First-principles data

formula & space group & system & measured & theory & remark & result \\
\hline
tetragonal SnMgO$_2$ & P4/nmm & - & - & rev-vdW-DF2 & - & density 4.173 g/cm³; mean distance to the nearest neighbour 2.125 Å; lattice constant a 3.941 Å; lattice constant c 8.968 Å; mean distance from the Mg site to its 4 nearest neighbours 1.976 Å \\
face-centered cubic Pt & - & - & shear modulus = 61.2 GPa (fcc), Young's modulus = 167 GPa (polycrystal, drawn), C11 = 348.7 GPa (single crystal, 300 K, inelastic X-ray scattering), C12 = 250.7 GPa (cubic, single crystal) & DFT (PBE) & - & density of states within about 0.2 eV of the Fermi level 1.867 states/eV per atom; mean Fermi velocity 4.136 10⁵ m/s; shear modulus (Hill average) 60.45 GPa; Young's modulus (Hill average) 167.9 GPa; elastic constant C11 313.8 GPa; elastic constant C12 221.1 GPa \\
SiGe & P3m1 & -2% uniaxial strain along [0001] & Si0.5Ge0.5 (alloy, amorphous): optical gap = 1.43 eV (film, hydrogenated a-Si,Ge:H, about 50 at.% Ge, magnetron sputtered, Tauc plot) & DFT (PBE) & - & calculated band gap 0.4 eV \\
orthorhombic Al$_8$P$_7$As & Pmm2 & - & - & MACE-MPA-0 (machine-learned potential) & - & shear modulus (Hill average) 43.63 GPa; Young's modulus (Hill average) 113.6 GPa \\
Y3AlO6 & R3 & - & - & DFT (PBEsol) & doubtful & hole mass (harmonic mean over directions) 2.154 m_e \\
rhombohedral MoCu$_5$ & R-3c & +3% isotropic strain within the (0001) plane & - & DFT (PBEsol) & - & density of states within about 0.4 eV of the Fermi level 0.802 states/eV per atom; energy relative to the unstrained cell 22.38 meV/atom; mean in-plane stress, positive in tension 8.840 GPa \\
tetragonal MgAl$_2$ZrO$_6$ & P4/mmm & - & - & SCAN & - & formation energy -3.0 eV/atom \\
hexagonal BaZrNi$_{10}$ & P6/mmm & +2% isotropic strain within the (0001) plane & - & DFT (PBE) & - & strain normal to the (0001) plane -1.331 % \\
Au4CuAgSn6 & P3m1 & - & - & revPBE & - & calculated band gap 0.0 eV \\
orthorhombic ZrTiO$_4$ & Cmmm & -2.4% isotropic strain within the (100) plane & - & DFT (PBEsol) & - & energy relative to the unstrained cell 23.52 meV/atom; mean in-plane stress, positive in tension -14.26 GPa \\
Lu2YAlO6 & I4/m & on the lattice of Lu2ScAlO6 & - & DFT (PBE) & - & electron effective mass 1.01 m_e \\
tetragonal FeCoO$_2$ & P4/mmm & - & - & DFT (PBEsol) & not the ground state & volume 9 Å³/atom \\